Computed values

crystal  space group  system  functional  remark  result  lab value
BaCeNi2N2  #31  -  DFT-r2SCAN  -  maximum atomic magnetic moment μ_max 0.55 μ_B; magnetisation μ0M 0.06 T; unsigned degree of spin polarisation at EF 72 %; energetic preference for ferromagnetism over the lowest-lying alternative ordering 2 meV per magnetic atom  -
TlCuSb2Se4  #160  -  DFT-r2SCAN  -  ΔHf -0.3 eV per atom  -
PdPt4Si  #140  -  DFT-r2SCAN  -  mass density 17.12 g/cc; energy above the lowest-energy combination of other phases 68 meV per atom; cohesive energy 5.60 eV per atom; N(EF) 0.75 per eV per atom  -
Th10Sn7  #162  -  DFT-PBE  -  mass density 10.00 g/cc; energy above the lowest-energy combination of other phases 22 meV per atom; cohesive energy 5.53 eV per atom; N(EF) 0.88 per eV per atom  -
LaPtSi3(101)  #107  -  DFT-r2SCAN  -  E_surf 1.2 J/m2  -
AcBeGe  #194  -  r2SCAN+rVV10  -  ΔHf -0.6 eV per atom  -
Fe2AlSi3(001)  #129  -  DFT-r2SCAN  -  ΔE_H* (r2SCAN) -1.13 eV  -
ZnSc2Ga2O7(10-10)  #186  -  DFT-r2SCAN  -  ionization energy 6.0 eV  -
TaMoO2(PO4)2  P4/n  -  r2SCAN, for its lowest face  -  surface energy 0.26 J/m2; E_vac − E_VBM for this surface 6.37 eV  -
CaAcNi4(110)  #216  alternative slab cut, spin polarization off  DFT-r2SCAN  -  E_surf 1.2 J/m2  -
gallium arsenate  #82  -  r2SCAN+rVV10  -  ΔHf -1.7 eV per atom  GaAsO4 (P3121): formation enthalpy -240.6 kcal/mol (298 K)
+0.6%-strained InP with Cd doping of 1×10¹⁵ cm⁻³  -  -  VASP (r2SCAN)  -  dopant binding energy EB 42.1 meV; root-mean-square radius 2.42 nm  -
potassium hexafluorohafnate  #15  -  DFT-r2SCAN  -  volume per atom 14 Å³ per atom  -
NiCuH  P4/mmm  (110) surface, no spin  r2SCAN+rVV10  -  work function φ 4.7 eV  -
Gd2CH2  P-3m1  -  DFT-r2SCAN  -  ΔHf -0.6 eV per atom  -
Tl2TiF6  #164  -  DFT-r2SCAN  -  volume per atom 16 Å³ per atom  -
SiO2: α-quartz with 3 Ge and 1 O added, and 3 Si removed, in charge state −2, structure 1832f2  -  -  Ours   (PBEsol)  -  energy relative to the initial configuration -0.98 eV  -
Al4AsSb3 on GaInAs2 at +1% strain, cation first  -  -  Ours   (LDA)  positive if it keeps its carrier in the second material  valence band edge offset -0.0676 eV; conduction band discontinuity 1.05 eV  -
Sr2Cu2O5  #123  -  DFT-r2SCAN  -  volume per atom 12 Å³ per atom  -
BEtCl2, 150 °C  -  -  B3LYP-D3(BJ) saddle energies with OrbMol vibrations in transition-state theory  -  log (base 10) of the selectivity factor for oxide -4.39  -
RbMgScF6  #216  -  DFT-r2SCAN  -  ΔHf -3.9 eV per atom  -
20 µm 4H-BP drift layer doped at 6.83×10¹⁵ cm⁻³  -  -  DFT-PBEsol  -  formation enthalpy from the binaries 2.0 meV per atom  -
Li2CaMgF6  #142  -  DFT-r2SCAN  -  volume per atom 11 Å³ per atom  -
K3AsSe3  #198  -  r2SCAN+rVV10  -  mass density 3.18 g/cc; energy above the lowest-energy combination of other phases -49 meV per atom; cohesive energy 3.06 eV per atom  -
BaSrPt4  F-43m  (311) surface  DFT-PBE  -  E_surf 0.9 J/m2  -
NbS3  P21/m  -  optB86b-vdW  -  volume per atom 18 Å³ per atom  -
IrPtGe(100)  #62  -  DFT-r2SCAN  -  work function φ 5.1 eV  -
ZrRhAs  F-43m  -  DFT-HSE06  -  computed minimum vertical gap between the valence and conduction bands 2.04 eV  -
TlCu5Se3  #123  element: Cu, temperature: 600, vacancies: 0  PET-MAD corrected by r2SCAN, by classical dynamics  -  log₁₀ D*_Cu (600 K, perfect crystal, value or upper limit) -5.28 log₁₀ of cm²/s; activation energy for Cu diffusion in the perfect crystal from MD with a DFT-corrected potential 0.19 eV  -
interface between Al and H-passivated 2-plane GaP supported on Si(110)  -  -  DFT-PBEsol  -  log10 of the midgap density of states 13.52 per eV and cm²; W_sep 0.282 J/m2  -
Sr4Zn3F14  #189  -  a hybrid's calculation of manganese's light (HSE06 ΔSCF on r2SCAN+U's structure, scaled to measurement)  -  photon energy of Mn(II) emission 2.07 eV  -
CsIr2Pt2Ga4  #123  -  r2SCAN+rVV10  -  volume per atom 20 Å³ per atom  -